| Compound | Space group | observed | Theory | Shear modulus [GPa] | Modulus of elasticity [GPa] |
|---|---|---|---|---|---|
| ScTiFe3Si | P63mc | - | r2SCAN | 93 | 228 |
| CuSiO3 | Pmc21 | - | r2SCAN+U | 43 | 97 |
| ZnTi2Se4 | Fd-3m | - | r2SCAN | 32 | 84 |
| Mg4VO5 | R-3m | - | r2SCAN | 130 | 310 |
| Re2CN3 | P21 | - | r2SCAN | 172 | 447 |
| MnFe2CoPt4 | P4/mmm | - | r2SCAN | 95 | 248 |
| WP | I41md | - | r2SCAN | 129 | 332 |
| Fe3AsO6 | R3 | - | r2SCAN+U | 12 | 32 |
| CuCdO2 | I41/a | - | r2SCAN | 46 | 124 |
| HgMn3Te4 | P-4m2 | - | r2SCAN+rVV10 | 12 | 33 |
| BaBiS2F | Pmn21 | - | r2SCAN+rVV10 | 17 | 45 |
| PdZnP2 | Pca21 | - | r2SCAN | 29 | 77 |
| Mn5Sn | P-62m | - | r2SCAN | 51 | 125 |
| V2RuRhAs2 | P-4m2 | - | r2SCAN | 52 | 142 |
| Co8Ge | R-3 | - | r2SCAN | 85 | 222 |
| (H3O)LiSO4 | Pna21 | - | r2SCAN | 16 | 41 |
| Fe7Al | Im-3m | - | r2SCAN | 88 | 225 |
| RuRe2O6 | P42/mnm | - | r2SCAN | 119 | 316 |
| LuFeAl2 | Cmcm | - | PBEsol | 44 | 114 |
| MgGa2SiAs4 | I-42m | - | r2SCAN | 39 | 99 |
| RhTi4N3 | P63/mmc | - | PBEsol | 103.2 | 273 |
| Ti5CN4 | I4/m | Ti5CN4 (alloy, Fm-3m): Young's modulus = 451 GPa (298 K, sound velocity) | r2SCAN | 203 | 494 |
| CaCl2F8 | C2/c | - | r2SCAN | 9 | 24 |
| Fe2AlB2 | P4/mbm | Fe2AlB2 (Cmmm): shear modulus = 107.7 GPa (298 K, mechanical resonance), Young's modulus = 264.5 GPa (298 K, mechanical resonance) | r2SCAN | 173 | 424 |
| Pd2Au3 | P-3m1 | - | r2SCAN | 35 | 98 |
| TaCoAs2 | Pnma | - | PBEsol | 62 | 164 |
| Zn3Fe2Ga4Te12 | I-42m | - | r2SCAN+rVV10 | 20 | 50 |
| CaSn8 | R-3m | - | r2SCAN | 26 | 64 |
| Ni2Pt3 | C2/m | - | r2SCAN | 81 | 219 |
| MgW3N6 | R3m | - | r2SCAN | 229 | 556 |
| Li2Ba2O3 | I4/mmm | - | r2SCAN | 33 | 78 |
| L10 MnPd | P4/mmm | - | r2SCAN | 74 | 188 |